DFT results

As measured, KTaO3 (Pm-3m) has a formation enthalpy of -1408 kJ/mol (perovskite, powder, calorimetry). Within RPA@r²SCAN, KTaO3 (Pm-3m) (started as Pm-3m) is found to have a formation energy per atom of -2.88 eV atom⁻¹.
Ti2PdAu3 (P4mm) was studied in GGA-PBEsol, where its formation energy per atom equals -0.57 eV atom⁻¹.
In experiments on PtSb2 (Pa-3), the formation enthalpy is -159.6 kJ/mol (powder, high-temperature direct synthesis calorimetry). PtSb2 (Fm-3m) was studied in RPA@r²SCAN, where its formation energy per atom equals -0.24 eV atom⁻¹.
In3B2As5 (Imm2) was studied in GGA-PBEsol, where its formation energy per atom equals 0.07 eV atom⁻¹.
Within HSE, La2CuAgGe2 (P-6m2) (remark: doubtful: it includes the strain energy of another functional's geometry) is found to have a formation energy per atom of -0.73 eV atom⁻¹.
ilmenite ZnSnO3 was studied in GGA-PBEsol, where its formation energy per atom equals -1.61 eV atom⁻¹.
Within HSE, TiCu2Ag (P4mm) (remark: doubtful: it includes the strain energy of another functional's geometry) is found to have a formation energy per atom of 0.10 eV atom⁻¹.
Within optB86b-vdW, Lu4SiGe3S4 (I-42m) (remark: doubtful: it includes the strain energy of another functional's geometry) is found to have a formation energy per atom of -1.40 eV atom⁻¹.
LuHAt2 (P63/mmc) was studied in optB86b-vdW (remark: doubtful: it includes the strain energy of another functional's geometry), where its formation energy per atom equals -1.09 eV atom⁻¹.
Zr2GaC (R-3m) was studied in N12, where its formation energy per atom equals -0.80 eV atom⁻¹.
Within GGA-PBEsol, Mn2RuSi (Pmmm) (remark: doubtful) is found to have a formation energy per atom of -0.35 eV atom⁻¹.
Experiment gives MoN (phase not stated) a formation enthalpy of -70 kJ/mol. Within RPA@PBEsol, WC-type MoN (P-6m2) (remark: doubtful: it includes the strain energy of another functional's geometry) is found to have a formation energy per atom of -0.28 eV atom⁻¹.